{"compound": "Cd₂ZnTe₃", "space_group": "I4̄m2", "system": "(100)-oriented surface, 9.1 Å slab", "method": "HSE06@PBE", "calculated min. direct gap [eV]": 2.092}
{"compound": "ordered Pt₂Ge₀.₂₅Si₀.₇₅", "space_group": "C2/m", "method": "GGA-PBEsol", "density of states within about 0.4 eV of the Fermi energy [states/eV per atom]": 0.260}
{"compound": "Sn₂PbSi", "space_group": "P2₁/m", "system": "antimony dopant on a lead site, substituted fraction x = 1/8", "method": "r2SCAN+SOC", "remark": "doubtful: it includes the strain energy of another functional's geometry", "energy of substitution [eV]": -0.02}
{"compound": "Pt₅InP", "space_group": "P4/mmm", "system": "neutral oxygen interstitial, 28-atom supercell, referenced to the pure elements", "method": "GGA-PBEsol", "defect formation energy [eV]": 1.57}
{"compound": "InGaSe2", "system": "sheet", "method": "PBE+D3(BJ)", "electron affinity χ [eV]": 4.14}
{"compound": "trigonal tellurium", "system": "neutral hydrogen interstitial, 27-atom supercell", "method": "WC", "calculated HOMO-LUMO gap [eV]": 0.000}
{"compound": "LiNa₂CuSe₂", "space_group": "P6̄m2", "method": "GGA-PBEsol", "length of lattice vector a [Å]": 4.148, "lattice constant c [Å]": 7.909}
{"compound": "In3NPAs", "space_group": "P3m1", "system": "neutral As vacancy, 24-atom cell", "method": "r²SCAN", "mean outward NN displacement Δr around the defect [Å]": -0.177, "maximum host-atom displacement [Å]": 0.318}
{"compound": "BaCr2As2", "space_group": "I4/mmm", "method": "GGA-PBEsol", "remark": "not the ground state", "length of lattice vector a [Å]": 4.005, "lattice constant c [Å]": 12.89, "ρ_calc [g/cm^3]": 6.285, "avg. NN distance rNN [Å]": 2.609, "shortest interatomic distance [Å]": 2.412, "observed": "a = 3.968, c = 13.632 Å (tetragonal ThCr2Si2 type, 300 K, X-ray diffraction)"}
{"compound": "Si4GeC3", "space_group": "P-43m", "method": "r²SCAN", "remark": "doubtful", "density of states within about 0.4 eV of the Fermi energy [states/eV per atom]": 0.078}
{"compound": "FeCoPd", "space_group": "I4mm", "system": "(110)-oriented surface, 3.9 Å slab", "method": "GGA-PBEsol", "density of states within about 0.2 eV of the Fermi energy [states/eV per atom]": 1.161, "spin polarization around the Fermi energy [%]": -70.44, "highest spin moment of any atom [Bohr magnetons]": 2.997}
{"compound": "ordered In₀.₅Al₀.₅Sb", "space_group": "R3m", "system": "(112̄0)-oriented surface, 9.1 Å slab", "method": "PET-MAD-S 1.6 (machine-learned potential)", "γ_surf [J/m²]": 0.53}
{"compound": "ordered W₀.₅Mo₀.₅Ni₂", "space_group": "C2/m", "system": "(100)-oriented surface, 11.4 Å slab", "method": "GGA-PBEsol", "work function [eV]": 5.23}
{"compound": "wurtzite AlN", "space_group": "P63mc", "system": "(11-20) surface, 9.4 Å film", "method": "GGA-PBE", "electron affinity χ [eV]": 2.87, "observed": "AlN (wurtzite, P63mc): electron affinity 1.9 eV (298 K)"}
{"compound": "ordered MnGa₀.₅Al₀.₅", "space_group": "Pmmm", "method": "PET-OMat-S (machine-learned potential)", "isotropic shear modulus μ (Hill approximation) [GPa]": 79.33, "VRH Young's modulus [GPa]": 196.4}
{"compound": "Li₁₆Nb₂N₈O", "space_group": "R3̄", "system": "neutral copper interstitial, 27-atom supercell", "method": "GGA-PBE", "maximum host-atom displacement [Å]": 2.308}
{"compound": "CuPt-ordered In₀.₅Al₀.₅P", "method": "GGA-PBEsol", "volume [Å3/atom]": 22.7}
{"compound": "aluminum antimonide", "system": "(110)-oriented surface, 8.7 Å slab", "method": "PBE+D3", "calculated band gap Eg [eV]": 0.72, "observed": "bulk AlSb (F-43m): band gap 1.6 eV"}
{"compound": "GeSi2C2Sn", "space_group": "I-4m2", "system": "Sb substituting for Sn, 1 in 5", "method": "GGA-PBE", "energy of substitution [eV]": 1.07}
{"compound": "ordered Na₀.₅Li₀.₅NbO₃", "space_group": "R3", "system": "lead dopant on a lithium site, substituted fraction x = 1/4", "method": "GGA-PBEsol", "remark": "doubtful", "energy of substitution [eV]": 2.94}
{"compound": "Fe2SeTe", "space_group": "P-6m2", "method": "GGA-PBE", "lowest zone-centre optic mode frequency (negative when imaginary) [cm^-1]": 100.2}
{"compound": "WMoO6", "space_group": "Pmn21", "system": "sheet, 2 layers", "method": "r2SCAN0", "electron affinity χ [eV]": 7.16}
{"compound": "ordered In₀.₅Ga₀.₅Sb", "space_group": "Cm", "system": "(010)-oriented surface, 11.4 Å slab", "method": "PET-OMat-S (machine-learned potential)", "γ_surf [J/m²]": 0.20}
{"compound": "RuSbAs", "space_group": "Pmn2₁", "system": "neutral antimony-on-arsenic antisite, -1% biaxial epitaxial strain on (010) (ordered-phase indexing), 24-atom simulation cell", "method": "HSE06@PBE", "calculated widest band gap in the vicinity of the Fermi level [eV]": 0.532, "calculated HOMO-LUMO gap [eV]": 0.532}